Computed values

| compound | symmetry | system | experiment | functional | remark | result |
|---|---|---|---|---|---|---|
| tetragonal Co2B | I4/mcm | under 8 GPa pressure | Co2B (I4/mcm) at ambient pressure: ordered moment = 0.81 μB (single crystal, for Co, magnetometry) | r2SCAN+SOC | - | electronic DOS in a window of about ±0.2 eV centered on the Fermi energy 0.512 states/eV per atom; maximum spin magnetic moment on a single atom 1.365 Bohr magnetons; magnitude of the largest atomic orbital magnetic moment 0.035 Bohr magnetons |
| GaAl4As4Sb | Imm2 | on the lattice of InAl4As4Sb | - | AM05 | - | calculated minimum direct energy gap 0.896 eV |
| orthorhombic TiSiO4 | Cmmm | - | - | revTPSS | - | average electron effective mass 0.84 m_0 |
| tetragonal ordered Ba0.5Sr0.5Te | P4/mmm | uniaxial strain ε = +2% along [001] | - | HSE06 | - | calculated minimum direct energy gap 2.435 eV |
| orthorhombic SrAg2SiS4 | I222 | - | - | PBEsol | without LO-TO splitting | highest-frequency Γ mode without LO–TO splitting 508 1/cm |
| monoclinic LaAu3Ge | Cm | - | - | PBEsol | - | volume per atom 20.9 Å^3/atom |
| Mg2CdHgSe4 | Pm | - | - | r²SCAN | - | Debye temperature from elastic constants 157.8 K |
| cubic TiRhCuGa | F-43m | (111) plane strained biaxially by +2.4%, remaining dimensions unchanged | - | PBEsol | without LO-TO splitting | highest-frequency Γ mode without LO–TO splitting 223 1/cm |
| trigonal SrLaAg2Sb2 | P-3m1 | - | - | r2SCAN+rVV10 | - | volume per atom 27.4 Å^3/atom |
| monoclinic BaCdH2O2F2 | Pm | - | - | r²SCAN | without LO-TO splitting | highest-frequency Γ mode without LO–TO splitting 3575 1/cm |
| monoclinic ZrTaTi2Si4 | Pm | - | - | r²SCAN | - | density 6.401 g/cm³; ⟨dNN⟩ 2.505 angstrom; a-axis lattice constant 5.085 angstrom; cell parameter along the b axis 3.696 angstrom; lattice constant c 6.629 angstrom; β angle of the conventional unit cell 90.79 ° |
| SrMgS2O8 | R-3 | - | - | r²SCAN | - | average electron effective mass 0.48 m_0 |